- rhombohedral Tm₂GeI₂ (R3̄m): r²SCAN+rVV10 B0 29 GPa
- rhombohedral CrBr₃ (R3̄): r²SCAN+rVV10 B0 22 GPa [lab value: bulk modulus = 23 GPa (rhombohedral layered, ambient-pressure phase, 300 K, high-pressure X-ray powder diffraction)]
- Ta2FeAl3 (P63/mmc): DFT (r2SCAN) B0 172 GPa
- orthorhombic NbHfC (Imma): DFT (r2SCAN) B0 179 GPa
- orthorhombic TaCuS₃ (Pnma): DFT (r2SCAN) B0 49 GPa
- monoclinic Sn₄Ti₇ (Pm): DFT (r2SCAN) B0 102 GPa
- orthorhombic ZnRhLa (Pnma): r²SCAN+rVV10 B0 93 GPa
- monoclinic Mn₃Ti (Cm): DFT (r2SCAN) B0 73 GPa
- tetragonal Sn₄Cu₉Nd (I4/mcm): DFT (r2SCAN) B0 115 GPa
- Mn2Co2GaGe (Pmc21): DFT (r2SCAN) B0 130 GPa
- hexagonal PbCuDy (P6₃mc): DFT (PBEsol) B0 81 GPa
- tetragonal Al₄₇Sc₁₆Si (I4/mmm): DFT (r2SCAN) B0 94 GPa
- trigonal Hf₆C (P3̄1m): DFT-LDA B0 133 GPa
- orthorhombic Tl₂Li₂GeTe₄ (Fmm2): r²SCAN+rVV10 B0 25 GPa
- BaHf3N4 (P63/mmc): DFT (r2SCAN) B0 193 GPa
- Nb5Te4 (I4/m): DFT (PBEsol) B0 103 GPa